thortveitite-type lutetium pyrosilicate by Boltzmann equation in r2SCAN => ratio of coherence conductivity κc to total lattice thermal conductivity κL at 300 K (BTE with the r2SCAN functional) 2.43 %, max/min LTC anisotropy at 300 K (DFT-r2SCAN + BTE) 1.59, r2SCAN BTE phonon thermal conductivity κph in the direction of poorest heat conduction at 300 K 7.07 W/(m·K), average phonon broadening relative to mode frequency at 300 K from the BTE with the r2SCAN functional 1.64 %, average κL (r2SCAN, 300 K) 9.2 W/(m·K); vs experiment: thermal conductivity 4.4 W/(m K) (295 K)
Mg2Ge2As3P (C2) by Boltzmann equation in r2SCAN => ratio of coherence conductivity κc to total lattice thermal conductivity κL at 300 K (BTE with the r2SCAN functional) 0.53 %, max/min LTC anisotropy at 300 K (DFT-r2SCAN + BTE) 1.14, r2SCAN BTE phonon thermal conductivity κph in the direction of poorest heat conduction at 300 K 13.52 W/(m·K), average phonon broadening relative to mode frequency at 300 K from the BTE with the r2SCAN functional 0.75 %, average κL (r2SCAN, 300 K) 14.26 W/(m·K)
BeSiAsP (Cc) by Boltzmann equation in r2SCAN => ratio of coherence conductivity κc to total lattice thermal conductivity κL at 300 K (BTE with the r2SCAN functional) 0.00 %, lattice thermal conductivity anisotropy κ_max/κ_min at 300 K (r2SCAN) 1.09, lattice thermal conductivity along the least conductive direction at 300 K (r2SCAN) 73.46 W/(m·K), mean relative phonon linewidth at 300 K (r2SCAN) 0.3 %, lattice thermal conductivity (κxx + κyy + κzz)/3 at 300 K (r2SCAN, BTE) 76.13 W/(m·K)
CrSc3Mg2S8 (R-3m) by Boltzmann equation in r2SCAN => ratio of coherence conductivity κc to total lattice thermal conductivity κL at 300 K (BTE with the r2SCAN functional) 2.79 %, average phonon broadening relative to mode frequency at 300 K from the BTE with the r2SCAN functional 0.99 %
FeGa2S4 (P-3m1) by Boltzmann equation in r2SCAN+rVV10 => ratio of coherence conductivity κc to total lattice thermal conductivity κL at 300 K (BTE with the r2SCAN functional) 1.32 %, mean fractional phonon linewidth ⟨Γ/ω⟩ at T = 300 K from vdW-corrected r²SCAN 2.1 %
SnSb2Te4 (R-3m) by Boltzmann equation in r2SCAN+rVV10 => ratio of coherence conductivity κc to total lattice thermal conductivity κL at 300 K (BTE with the r2SCAN functional) 19.65 %, average phonon broadening relative to mode frequency at 300 K from the BTE with the r2SCAN functional 3.83 %, lattice thermal conductivity (κxx + κyy + κzz)/3 at 300 K (r2SCAN, BTE) 1.18 W/(m·K); vs experiment: thermal conductivity 0.56 W/(m K) (320 K, less the electrons' part)
Ta3NaO8 (Ibam) by Boltzmann equation in r2SCAN => ratio of coherence conductivity κc to total lattice thermal conductivity κL at 300 K (BTE with the r2SCAN functional) 23.49 %, lattice thermal conductivity anisotropy κ_max/κ_min at 300 K (r2SCAN) 1.66, lattice thermal conductivity along the least conductive direction at 300 K (r2SCAN) 2.44 W/(m·K), mean relative phonon linewidth at 300 K (r2SCAN) 3.6 %, lattice thermal conductivity (κxx + κyy + κzz)/3 at 300 K (r2SCAN, BTE) 3.16 W/(m·K)
InZnAsTe (R3m) by Boltzmann equation in r2SCAN => ratio of coherence conductivity κc to total lattice thermal conductivity κL at 300 K (BTE with the r2SCAN functional) 0.57 %, max/min LTC anisotropy at 300 K (DFT-r2SCAN + BTE) 1.24, r2SCAN BTE phonon thermal conductivity κph in the direction of poorest heat conduction at 300 K 10.14 W/(m·K), average phonon broadening relative to mode frequency at 300 K from the BTE with the r2SCAN functional 1.53 %, lattice thermal conductivity (κxx + κyy + κzz)/3 at 300 K (r2SCAN, BTE) 11.77 W/(m·K)
Al11O15N (P1) by Boltzmann equation in r2SCAN => ratio of coherence conductivity κc to total lattice thermal conductivity κL at 300 K (BTE with the r2SCAN functional) 2.63 %, max/min LTC anisotropy at 300 K (DFT-r2SCAN + BTE) 1.16, r2SCAN BTE phonon thermal conductivity κph in the direction of poorest heat conduction at 300 K 26.07 W/(m·K), average phonon broadening relative to mode frequency at 300 K from the BTE with the r2SCAN functional 0.72 %, average κL (r2SCAN, 300 K) 28.5 W/(m·K)
half-Heusler ErNiBi (F-43m) by Boltzmann equation in r2SCAN+rVV10 => ratio of coherence conductivity κc to total lattice thermal conductivity κL at 300 K (BTE with the r2SCAN functional) 0.55 %, max/min LTC anisotropy at 300 K (DFT-r2SCAN + BTE) 1.00, r2SCAN BTE phonon thermal conductivity κph in the direction of poorest heat conduction at 300 K 12.91 W/(m·K), average phonon broadening relative to mode frequency at 300 K from the BTE with the r2SCAN functional 0.71 %, average lattice thermal conductivity at 300 K (r2SCAN+rVV10) 12.91 W/(m·K)
SrCaO4 (C2) by Boltzmann equation in r2SCAN => ratio of coherence conductivity κc to total lattice thermal conductivity κL at 300 K (BTE with the r2SCAN functional) 3.65 %, max/min LTC anisotropy at 300 K (DFT-r2SCAN + BTE) 1.22, r2SCAN BTE phonon thermal conductivity κph in the direction of poorest heat conduction at 300 K 4.94 W/(m·K), average phonon broadening relative to mode frequency at 300 K from the BTE with the r2SCAN functional 2.04 %, lattice thermal conductivity (κxx + κyy + κzz)/3 at 300 K (r2SCAN, BTE) 5.50 W/(m·K)
rock-salt MgSe (Fm-3m) by Boltzmann equation in r2SCAN => ratio of coherence conductivity κc to total lattice thermal conductivity κL at 300 K (BTE with the r2SCAN functional) 1.01 %, max/min LTC anisotropy at 300 K (DFT-r2SCAN + BTE) 1.00, r2SCAN BTE phonon thermal conductivity κph in the direction of poorest heat conduction at 300 K 10.75 W/(m·K), average phonon broadening relative to mode frequency at 300 K from the BTE with the r2SCAN functional 3.21 %, lattice thermal conductivity (κxx + κyy + κzz)/3 at 300 K (r2SCAN, BTE) 10.75 W/(m·K)
MoPr6O12 (R-3) by Boltzmann equation in r2SCAN => ratio of coherence conductivity κc to total lattice thermal conductivity κL at 300 K (BTE with the r2SCAN functional) 13.94 %, lattice thermal conductivity anisotropy κ_max/κ_min at 300 K (r2SCAN) 1.27, lattice thermal conductivity along the least conductive direction at 300 K (r2SCAN) 2.86 W/(m·K), mean relative phonon linewidth at 300 K (r2SCAN) 3.1 %, lattice thermal conductivity (κxx + κyy + κzz)/3 at 300 K (r2SCAN, BTE) 3.12 W/(m·K)
ScRbO2 (R-3m) by Boltzmann equation in r2SCAN => ratio of coherence conductivity κc to total lattice thermal conductivity κL at 300 K (BTE with the r2SCAN functional) 2.23 %, max/min LTC anisotropy at 300 K (DFT-r2SCAN + BTE) 1.60, r2SCAN BTE phonon thermal conductivity κph in the direction of poorest heat conduction at 300 K 6.13 W/(m·K), average phonon broadening relative to mode frequency at 300 K from the BTE with the r2SCAN functional 2.55 %, average κL (r2SCAN, 300 K) 8.6 W/(m·K)
InMg2AsN4 (Pmn21) by Boltzmann equation in r2SCAN => ratio of coherence conductivity κc to total lattice thermal conductivity κL at 300 K (BTE with the r2SCAN functional) 0.42 %, max/min LTC anisotropy at 300 K (DFT-r2SCAN + BTE) 1.32, r2SCAN BTE phonon thermal conductivity κph in the direction of poorest heat conduction at 300 K 30.67 W/(m·K), average phonon broadening relative to mode frequency at 300 K from the BTE with the r2SCAN functional 0.55 %, average κL (r2SCAN, 300 K) 37.0 W/(m·K)
lithium zinc germanate (Li2ZnGeO4) (Pc) by Boltzmann equation in r2SCAN => ratio of coherence conductivity κc to total lattice thermal conductivity κL at 300 K (BTE with the r2SCAN functional) 1.68 %, max/min LTC anisotropy at 300 K (DFT-r2SCAN + BTE) 1.23, r2SCAN BTE phonon thermal conductivity κph in the direction of poorest heat conduction at 300 K 12.38 W/(m·K), mean relative phonon linewidth at 300 K (r2SCAN) 1.1 %, average κL (r2SCAN, 300 K) 13.56 W/(m·K)
In2Ag2GeS6 (Cc) by Boltzmann equation in r2SCAN+rVV10 => ratio of coherence conductivity κc to total lattice thermal conductivity κL at 300 K (BTE with the r2SCAN functional) 22.63 %, max/min LTC anisotropy at 300 K (DFT-r2SCAN + BTE) 1.53, r2SCAN BTE phonon thermal conductivity κph in the direction of poorest heat conduction at 300 K 0.52 W/(m·K), average phonon broadening relative to mode frequency at 300 K from the BTE with the r2SCAN functional 4.74 %, lattice thermal conductivity (κxx + κyy + κzz)/3 at 300 K (r2SCAN, BTE) 0.65 W/(m·K), direction-averaged lattice thermal conductivity κL for 20 nm grains at 300 K from dispersion-corrected r2SCAN 0.346 W/(m·K)
PtLi2O2 (Immm) by Boltzmann equation in r2SCAN+rVV10 => ratio of coherence conductivity κc to total lattice thermal conductivity κL at 300 K (BTE with the r2SCAN functional) 1.88 %, max/min LTC anisotropy at 300 K (DFT-r2SCAN + BTE) 3.41, r2SCAN BTE phonon thermal conductivity κph in the direction of poorest heat conduction at 300 K 8.32 W/(m·K), average phonon broadening relative to mode frequency at 300 K from the BTE with the r2SCAN functional 3.31 %, lattice thermal conductivity (κxx + κyy + κzz)/3 at 300 K (r2SCAN, BTE) 15.45 W/(m·K)
chalcopyrite SnBeAs2 (I-42d) by Boltzmann equation in r2SCAN+rVV10 => ratio of coherence conductivity κc to total lattice thermal conductivity κL at 300 K (BTE with the r2SCAN functional) 0.00 %, max/min LTC anisotropy at 300 K (DFT-r2SCAN + BTE) 1.14, r2SCAN BTE phonon thermal conductivity κph in the direction of poorest heat conduction at 300 K 23.02 W/(m·K), average phonon broadening relative to mode frequency at 300 K from the BTE with the r2SCAN functional 0.30 %, average lattice thermal conductivity at 300 K (r2SCAN+rVV10) 25.2 W/(m·K)
LiInS2 (Pna21) by Boltzmann equation in r2SCAN => ratio of coherence conductivity κc to total lattice thermal conductivity κL at 300 K (BTE with the r2SCAN functional) 1.54 %, max/min LTC anisotropy at 300 K (DFT-r2SCAN + BTE) 1.22, lattice thermal conductivity along the least conductive direction at 300 K (r2SCAN) 5.95 W/(m·K), average phonon broadening relative to mode frequency at 300 K from the BTE with the r2SCAN functional 1.19 %, lattice thermal conductivity (κxx + κyy + κzz)/3 at 300 K (r2SCAN, BTE) 6.43 W/(m·K); vs experiment: thermal conductivity 0.076 W/(cm K)
BiSb2Te3 (P-3m1) by Boltzmann equation in r2SCAN+rVV10 => ratio of coherence conductivity κc to total lattice thermal conductivity κL at 300 K (BTE with the r2SCAN functional) 10.13 %, average phonon broadening relative to mode frequency at 300 K from the BTE with the r2SCAN functional 2.25 %
CdGaSbTe (R3m) by Boltzmann equation in r2SCAN+rVV10 => ratio of coherence conductivity κc to total lattice thermal conductivity κL at 300 K (BTE with the r2SCAN functional) 1.00 %, max/min LTC anisotropy at 300 K (DFT-r2SCAN + BTE) 1.26, r2SCAN BTE phonon thermal conductivity κph in the direction of poorest heat conduction at 300 K 5.85 W/(m·K), average phonon broadening relative to mode frequency at 300 K from the BTE with the r2SCAN functional 1.30 %, lattice thermal conductivity (κxx + κyy + κzz)/3 at 300 K (r2SCAN, BTE) 6.87 W/(m·K)
Na2Sb4O11 (R-3c) by Boltzmann equation in r2SCAN => ratio of coherence conductivity κc to total lattice thermal conductivity κL at 300 K (BTE with the r2SCAN functional) 14.28 %, lattice thermal conductivity anisotropy κ_max/κ_min at 300 K (r2SCAN) 1.48, lattice thermal conductivity along the least conductive direction at 300 K (r2SCAN) 3.39 W/(m·K), mean relative phonon linewidth at 300 K (r2SCAN) 2.3 %, lattice thermal conductivity (κxx + κyy + κzz)/3 at 300 K (r2SCAN, BTE) 3.93 W/(m·K)
BiLuS3 (R3c) by Boltzmann equation in r2SCAN => ratio of coherence conductivity κc to total lattice thermal conductivity κL at 300 K (BTE with the r2SCAN functional) 9.09 %, max/min LTC anisotropy at 300 K (DFT-r2SCAN + BTE) 1.19, lattice thermal conductivity along the least conductive direction at 300 K (r2SCAN) 2.25 W/(m·K), average phonon broadening relative to mode frequency at 300 K from the BTE with the r2SCAN functional 3.87 %, lattice thermal conductivity (κxx + κyy + κzz)/3 at 300 K (r2SCAN, BTE) 2.40 W/(m·K)
Sr3BO3As (P63/mmc) by Boltzmann equation in r2SCAN+rVV10 => ratio of coherence conductivity κc to total lattice thermal conductivity κL at 300 K (BTE with the r2SCAN functional) 4.47 %, max/min LTC anisotropy at 300 K (DFT-r2SCAN + BTE) 1.15, r2SCAN BTE phonon thermal conductivity κph in the direction of poorest heat conduction at 300 K 2.91 W/(m·K), average phonon broadening relative to mode frequency at 300 K from the BTE with the r2SCAN functional 1.82 %, lattice thermal conductivity (κxx + κyy + κzz)/3 at 300 K (r2SCAN, BTE) 3.20 W/(m·K)
normal spinel magnesium aluminate by Boltzmann equation in r2SCAN => ratio of coherence conductivity κc to total lattice thermal conductivity κL at 300 K (BTE with the r2SCAN functional) 3.40 %, max/min LTC anisotropy at 300 K (DFT-r2SCAN + BTE) 1.00, r2SCAN BTE phonon thermal conductivity κph in the direction of poorest heat conduction at 300 K 35.72 W/(m·K), mean relative phonon linewidth at 300 K (r2SCAN) 0.8 %, lattice thermal conductivity (κxx + κyy + κzz)/3 at 300 K (r2SCAN, BTE) 35.72 W/(m·K); vs experiment: thermal conductivity 15 W/(m K) (ceramic)
double perovskite MoZnSr2O6 (I4/m) by Boltzmann equation in r2SCAN => ratio of coherence conductivity κc to total lattice thermal conductivity κL at 300 K (BTE with the r2SCAN functional) 34.09 %, max/min LTC anisotropy at 300 K (DFT-r2SCAN + BTE) 1.20, r2SCAN BTE phonon thermal conductivity κph in the direction of poorest heat conduction at 300 K 1.63 W/(m·K), mean relative phonon linewidth at 300 K (r2SCAN) 7.2 %, average κL (r2SCAN, 300 K) 1.73 W/(m·K)
ScBiSr2O6 (P21/c) by Boltzmann equation in r2SCAN+rVV10 => ratio of coherence conductivity κc to total lattice thermal conductivity κL at 300 K (BTE with the r2SCAN functional) 10.94 %, max/min LTC anisotropy at 300 K (DFT-r2SCAN + BTE) 1.11, r2SCAN BTE phonon thermal conductivity κph in the direction of poorest heat conduction at 300 K 3.66 W/(m·K), average phonon broadening relative to mode frequency at 300 K from the BTE with the r2SCAN functional 2.69 %, lattice thermal conductivity (κxx + κyy + κzz)/3 at 300 K (r2SCAN, BTE) 3.83 W/(m·K)
pyrochlore lutetium pyrogermanate (Fd-3m) by Boltzmann equation in r2SCAN => ratio of coherence conductivity κc to total lattice thermal conductivity κL at 300 K (BTE with the r2SCAN functional) 14.00 %, max/min LTC anisotropy at 300 K (DFT-r2SCAN + BTE) 1.00, r2SCAN BTE phonon thermal conductivity κph in the direction of poorest heat conduction at 300 K 4.51 W/(m·K), mean relative phonon linewidth at 300 K (r2SCAN) 2.8 %, average κL (r2SCAN, 300 K) 4.51 W/(m·K)
Rh2BaSi9 (C2/c) by Boltzmann equation in r2SCAN => ratio of coherence conductivity κc to total lattice thermal conductivity κL at 300 K (BTE with the r2SCAN functional) 3.42 %, max/min LTC anisotropy at 300 K (DFT-r2SCAN + BTE) 1.91, r2SCAN BTE phonon thermal conductivity κph in the direction of poorest heat conduction at 300 K 3.78 W/(m·K), average phonon broadening relative to mode frequency at 300 K from the BTE with the r2SCAN functional 0.83 %, average κL (r2SCAN, 300 K) 5.8 W/(m·K)
Cd4Te2SeS (I-42m) by Boltzmann equation in r2SCAN+rVV10 => ratio of coherence conductivity κc to total lattice thermal conductivity κL at 300 K (BTE with the r2SCAN functional) 2.98 %, max/min LTC anisotropy at 300 K (DFT-r2SCAN + BTE) 1.19, r2SCAN BTE phonon thermal conductivity κph in the direction of poorest heat conduction at 300 K 2.93 W/(m·K), average phonon broadening relative to mode frequency at 300 K from the BTE with the r2SCAN functional 2.79 %, average lattice thermal conductivity at 300 K (r2SCAN+rVV10) 3.31 W/(m·K)
monoclinic fergusonite lutetium niobate by Boltzmann equation in r2SCAN => ratio of coherence conductivity κc to total lattice thermal conductivity κL at 300 K (BTE with the r2SCAN functional) 8.00 %, max/min LTC anisotropy at 300 K (DFT-r2SCAN + BTE) 1.37, lattice thermal conductivity along the least conductive direction at 300 K (r2SCAN) 4.04 W/(m·K), average phonon broadening relative to mode frequency at 300 K from the BTE with the r2SCAN functional 2.50 %, lattice thermal conductivity (κxx + κyy + κzz)/3 at 300 K (r2SCAN, BTE) 4.95 W/(m·K)